compound; symmetry; system; theory; remark; result; experiment
3C-Ag; -; -; r2SCAN meta-GGA; -; "electron-phonon coupling constant λ 0.140; electron MFP at 300 K 49.50 nm"; electron–phonon coupling constant 0.1 (empirical, from tunnelling, Tc and specific heat)
Nb3TaN4; P-6m2; on the lattice of Nb3VN4; GGA-PBEsol; -; "avg. NN distance rNN 2.155 angstrom; mean distance between the tantalum site and the 6 closest atoms 2.155 angstrom"; -
Ga3Ta; Pm-3m, no. 221; -; DFT-LDA; -; D(E) averaged from about 0.2 eV below to about 0.2 eV above EF 0.626 states/eV per atom; -
F6KMg2Rb; Fm-3m, no. 225; -; GGA-PBE; -; "GH 42.06 GPa; VRH-averaged elastic modulus E 103.9 GPa; ω_max(Γ) of the simulation cell 453.2 1/cm; Poisson's ratio (Hill) 0.236; aggregate compressional wave velocity VP 5.912 km/s; S-wave velocity of the polycrystalline material 3.477 km/s"; -
N2ScTi; P4/mmm, no. 123; superlattice, 1/1 stacking; GGA-PBEsol; doubtful; bulk resistivity at room temperature 16.4 micro-ohm cm; -
antifluorite Rb2Se; Fm-3m; at 0.5 GPa; r2SCAN meta-GGA; doubtful; harmonic average of the effective mass of holes over crystal directions 2.553 m0; -
LiNa7O4; P-43m, no. 215; -; PET-OMAD-S (machine-learned potential); doubtful: the cell and its end members may not have kept one structure; mixing energy relative to Li2O and Na2O in the Fm-3m structure 45.15 meV/atom; -
rock-salt ScAs; Fm-3m; at 4 GPa; PW91; -; D(E) averaged from about 0.2 eV below to about 0.2 eV above EF 0.130 states/eV per atom; -
NaCl-type PSc; -; -; GGA-PBEsol; -; bulk elastic modulus 104 GPa; -
hexagonal close-packed Zn; -; -; GGA-PBEsol; -; bulk resistivity at room temperature 5.1 micro-ohm cm; resistivity 6.1 μΩ cm (hcp, 293 K)
maldonite (Au2Bi); -; -; PET-OMAD-S (machine-learned potential); -; "GH 25.21 GPa; VRH-averaged elastic modulus E 70.67 GPa; C11 147.5 GPa; C12 106.3 GPa; C44 28.87 GPa; Poisson's ratio (Hill) 0.402"; -
Ca3Ga3SnGe2H3; R3; -; GGA-PBE; -; "harmonic average of the effective mass of holes over crystal directions 0.083 m0; mixing energy relative to CaGaGeH and CaGaSnH in the P3m1 structure 5.404 meV/atom"; -
marcasite-type FeSe2; Pnnm; +2.4% biaxial strain in the (100) plane; GGA-PBEsol; -; "strain-induced change in total energy 15.85 meV/atom; average in-plane normal stress (+ tensile, − compressive) 6.507 GPa"; -
cubic AsB; F-43m, no. 216; (001) in-plane biaxial strain of +3%; PBE+D4; -; cell volume per atom 14.2 A^3/atom; unstrained AsB (F-43m): volume 13.63 Å³/atom (diffraction)
GaBr3; R-3c; -; PET-OMAD-S (machine-learned potential); -; cell volume per atom 25.6 A^3/atom; GaBr3 (P21/c): volume 32.76 Å³/atom (diffraction)
bcc V; -; under an applied pressure of 8 GPa; GGA-PBEsol; -; electron MFP at 300 K 1.783 nm; -